First-principles data

Q: What does MACE-MPA-0 (machine-learned potential) give for ordered Si0.5Sn0.5 (No. 225) (biaxially strained by +1.5% in the (001) plane) (remark: without LO-TO splitting)?
A: The highest zone-center phonon frequency is 189 cm-1.

Task: estimate the hybrid DFT (HSE06) result for MgSc2C2 (No. 187).
Answer: calculated band gap 0.67 eV

Task: estimate the DFT (LDA) result for Ba2ScTaO6 (No. 123).
Answer: volume 13.6 Å³/atom

Q: What does PET-OMAD-S (machine-learned potential) give for Ga3AlN4 (Cm) (-2.4% uniaxial strain along [001])?
A: The volume is 11.0 Å³/atom.

Task: estimate the DFT (PBEsol) result for Mg3ZnO4 (Pm-3m) (+0.75% shear strain between [001] and [110]).
Answer: static dielectric constant 12.7

Q: What does r2SCAN+rVV10 give for Al3B4N7 (No. 8) (external pressure of 8 GPa)?
A: The volume is 9.3 Å³/atom.

Task: estimate the DFT (LDA) result for PbCdTe2 (No. 156) (external pressure of 2 GPa).
Answer: lattice constant a 4.397 Å, lattice constant c 8.515 Å, density 6.694 g/cm³, mean distance to the nearest neighbour 2.791 Å, shortest distance from Te to its first shell of neighbours 2.708 Å and longest distance from Te to its first shell of neighbours 2.981 Å

Q: What does PET-MAD-S 1.6 (machine-learned potential) give for WMoAgAl5 (No. 123)?
A: The lowest optical phonon at the zone centre (negative if imaginary) is 87.16 cm⁻¹.

Task: estimate the DFT (PBEsol) result for ordered Ge0.5Si0.5O2 (No. 3) (-1% [001] uniaxial strain).
Answer: energy relative to the unstrained cell 0.209 meV/atom and uniaxial stress, positive in tension -0.560 GPa

Task: estimate the PET-OMAD-S (machine-learned potential) result for MgGeN2 (No. 160) (external pressure of 15 GPa).
Answer: lowest optical phonon at the zone centre (negative if imaginary) 128.8 cm⁻¹

Q: What does PET-OMat-S (machine-learned potential) give for Ag6InSn (No. 123) (biaxially strained by +2% in the (100) plane)?
A: The volume is 19.3 Å³/atom.

Task: estimate the DFT (r2SCAN) result for FeCoAgPb (No. 216) (external pressure of 12 GPa).
Answer: net magnetic moment 1.09 μB/atom

Task: estimate the DFT (PBEsol) result for Ag2S (No. 63) (biaxially strained by -0.5% in the (001) plane).
Answer: energy relative to the unstrained cell 0.341 meV/atom and mean in-plane stress, positive in tension -0.542 GPa

Q: What does DFT (PBE) give for Ca4Li2PbBi (No. 166)?
A: The formation energy is -0.44 eV/atom.

Q: What does WC give for CrTaN2 (No. 123) (spin polarisation off) (remark: doubtful: it includes the strain energy of another functional's geometry)?
A: The energy relative to the ferromagnetic start is 397.5 meV per Cr atom.

Task: estimate the DFT (PBEsol) result for ordered YIn0.5Ga0.5O3 (No. 187) (+1% [1-100] uniaxial strain).
Answer: mean electron effective mass 0.37 m_e

Task: estimate the DFT (PBEsol) result for Mg3SnSe2Te2 (No. 47) (under uniaxial strain of +2.25% in the [001] direction, other dimensions fixed).
Answer: density of states within about 0.2 eV of the Fermi level 0.070 states/eV per atom, energy relative to the unstrained cell 3.764 meV/atom and uniaxial stress, positive in tension 2.130 GPa

In experiments on TiO2 (anatase, I41/amd), the electron mass is 1 m_e (smallest effective mass, slightly oxygen-deficient).
Q: What does GFN1-xTB (tight binding) give for TiO2(B) (remark: doubtful)?
A: The mean electron effective mass is 2.45 m_e.

Task: estimate the GFN1-xTB (tight binding) result for ordered GaP0.625As0.375 (No. 6) (biaxially strained by +0.5% in the (100) plane).
Answer: volume 23.2 Å³/atom

Q: What does LAK give for Y3Pd4 (R-3) (+3% uniaxial strain along [0001])?
A: The density of states within about 0.4 eV of the Fermi level is 0.498 states/eV per atom.

In experiments on CrN (Fm-3m), the volume is 8.92 Å³/atom (diffraction).
Q: What does DFT (PBE) give for rock-salt CrN (No. 225) (remark: not the ground state)?
A: The volume is 9.0 Å³/atom.

Task: estimate the PET-OMat-S (machine-learned potential) result for ordered In0.5Al0.5Sb (No. 160).
Answer: lowest optical phonon at the zone centre (negative if imaginary) 35.91 cm⁻¹

Q: What does DFT (r2SCAN) give for HfSi4C5 (No. 156)?
A: The calculated band gap is 1.36 eV.

Task: estimate the DFT (LDA) result for Fe4PbSi3 (No. 146).
Answer: density 8.712 g/cm³, mean distance to the nearest neighbour 2.317 Å, lattice constant a 6.432 Å, lattice constant c 8.217 Å and mean distance from the Pb site to its 13 nearest neighbours 2.714 Å